{"formula": "Na4BaGe2Si10B2O30", "sg": "#2", "xc": "r²SCAN", "calculated E_g [eV]": 5.13}
{"formula": "Sr2CuTeO6 (strontium copper tellurate)", "sg": "#87", "xc": "HSE", "calculated E_g [eV]": 3.12}
{"formula": "RbPrTe4", "sg": "#125", "xc": "r²SCAN", "remark": "4f levels left out", "calculated E_g [eV]": 0.51}
{"formula": "Tl2S5 (thallium pentasulfide)", "sg": "#19", "observed": "Tl2S5 (phase not stated): band gap = 1.5 eV", "xc": "HSE", "calculated E_g [eV]": 2.40}
{"formula": "Ca2Si5N8", "sg": "#9", "observed": "optical gap = 4.96 eV (roughly, at an unstated temperature, by diffuse reflection, on a powder)", "xc": "HSE", "calculated E_g [eV]": 4.69}
{"formula": "CdSnAsP", "sg": "#24", "xc": "HSE", "calculated E_g [eV]": 0.69}
{"formula": "Sr3(BO3)2 (strontium orthoborate)", "sg": "#167", "xc": "r²SCAN", "calculated E_g [eV]": 5.19}
{"formula": "Sr3Bi2Te2S4", "sg": "#166", "xc": "HSE", "calculated E_g [eV]": 1.56}
{"formula": "SrZn2O3", "sg": "Pmn21", "xc": "HSE", "calculated E_g [eV]": 3.24}
{"formula": "tetragonal germanium dioxide", "observed": "band gap = 4.68 eV (rutile, 10 K, optical absorption)", "xc": "HSE", "calculated E_g [eV]": 3.65}
{"formula": "NaInSe2", "sg": "#166", "xc": "HSE", "calculated E_g [eV]": 1.83}
{"formula": "SrCr2O7 (strontium dichromate)", "sg": "#137", "xc": "HSE", "calculated E_g [eV]": 3.92}
{"formula": "NaFeAs2O7", "sg": "P21/c", "xc": "HSE", "calculated E_g [eV]": 4.08}
{"formula": "Pb7ZnZr8O24", "sg": "P1", "xc": "B3LYP", "calculated E_g [eV]": 4.68}
{"formula": "CaAl2S4 (calcium thioaluminate)", "sg": "#164", "observed": "CaAl2S4 (Fddd): band gap = 4.83 eV (single crystal, 13 K, optical absorption)", "xc": "HSE", "calculated E_g [eV]": 2.73}
{"formula": "SmNiGa", "sg": "#62", "xc": "r²SCAN", "remark": "4f levels left out", "calculated E_g [eV]": 0.00}
{"formula": "Ag4CdZn7In4Te16", "sg": "#82", "xc": "HSEsol", "calculated E_g [eV]": 1.46}
{"formula": "BiVO4 (bismuth vanadate)", "sg": "#60", "xc": "HSE", "calculated E_g [eV]": 3.73}
{"formula": "MgTeO4", "sg": "#13", "xc": "HSE", "calculated E_g [eV]": 3.65}
{"formula": "ZnGaPS", "sg": "Pmn21", "xc": "HSE", "calculated E_g [eV]": 2.85}
{"formula": "petzite (Ag3AuTe2)", "observed": "band gap = 0.58 eV (cubic petzite, powder, 300 K, UV-Vis-NIR diffuse reflectance)", "xc": "HSE", "calculated E_g [eV]": 0.53}
{"formula": "CuAl3As2Se2", "sg": "#115", "xc": "r²SCANh", "calculated E_g [eV]": 2.00}
{"formula": "Ca2ZnN2", "sg": "I4/mmm", "observed": "optical gap = 1.6 eV (roughly, an indirect gap, at 300 K, by diffuse reflectance, on a polycrystal)", "xc": "r²SCAN", "calculated E_g [eV]": 1.00}
{"formula": "Mg2Sn2AsP3", "sg": "#5", "xc": "DD-RSH-CAM with spin-orbit coupling", "calculated E_g [eV]": 2.04}